At the DFT-HSE06 level, cubic TiAu3NaTe4 (P-43m) shows a theoretical widest gap near the Fermi level of 1.454 eV and a theoretical gap between filled and empty levels of 1.454 eV.
At the DFT-HSE06 level, O(i)⁰ in trigonal TiInNaF6 (P312) (27-site supercell) shows a theoretical widest gap near the Fermi level of 3.519 eV and a theoretical gap between filled and empty levels of 3.519 eV.
At the HISS level, a 2D sheet of As2Te3 (arsenic telluride) shows a theoretical widest gap near the Fermi level of 1.045 eV and a theoretical gap between filled and empty levels of 1.045 eV.
According to DFT-HSE06, Al(Cd) (site 2 of 2) in rhombohedral Cd3Mg2S5 (R-3m) (substituted fraction x = 1/9) has a theoretical widest gap near the Fermi level of 2.001 eV and a theoretical gap between filled and empty levels of 0.000 eV.
At the r²SCAN+rVV10 level, cubic antiperovskite Ca3GeO (Pm-3m) shows a theoretical widest gap near the Fermi level of 0.214 eV and a theoretical gap between filled and empty levels of 0.214 eV. Measurements on Ca3GeO (Imma) find an optical gap of 0.8 eV (from a Tauc plot for a direct gap, at room temperature, by diffuse reflectance, on a pressed powder).
According to DFT-HSE06, W substituting for Te (4-fold site) in Ga2Te5 (I4/m) (1 in 20) has a theoretical widest gap near the Fermi level of 1.308 eV, a theoretical gap between filled and empty levels of 1.308 eV, a net spin moment of the cell of 4 μB and a largest spin moment on one atom of 2.967 μB. When Ga2Te5 (I4/m) is measured, the smallest direct gap is 1.36 eV (film, optical absorption corrected for scattering).
At the DD-RSH-CAM level, monoclinic In2Sc3YN6 (C2) shows a theoretical widest gap near the Fermi level of 2.875 eV and a theoretical gap between filled and empty levels of 2.875 eV.
According to HSE12, Li(Ca)⁰ in tetragonal Ca2LiNSe (P4/mmm) (40-site supercell) (remark: doubtful: the run may have ended in a false, metastable or unconverged electronic or spin state) has a theoretical widest gap near the Fermi level of 2.121 eV, a net spin moment of the cell of 0.500 μB and a largest spin moment on one atom of 0.115 μB.
At the DFT-HSE06 level, W(Ta) in rhombohedral TaBi2NaO6 (R3) (substituted fraction x = 1/4) shows a theoretical widest gap near the Fermi level of 2.834 eV, a theoretical gap between filled and empty levels of 1.136 eV, a net spin moment of the cell of 1 μB and a largest spin moment on one atom of 0.728 μB.
At the DD-r²SCANH level, lacroixite (AlNaPO4F) shows a theoretical widest gap near the Fermi level of 10.44 eV and a theoretical gap between filled and empty levels of 10.44 eV.
According to DFT-PBEsol, Br(O) (next to 2 Ba and 4 Sr) in cubic Sr3BaO4 (Pm-3m) (substituted fraction x = 1/16) (remark: doubtful: the moment doesn't fit the electron count, so bands are partly filled on this k-mesh) has a theoretical widest gap near the Fermi level of 2.142 eV and a theoretical gap between filled and empty levels of 0.000 eV.
According to DFT-r2SCAN, Co(Ga) in trigonal Sr3Ga3Ge2NbO14 (P321) (substituted fraction x = 1/6) has a theoretical widest gap near the Fermi level of 1.216 eV.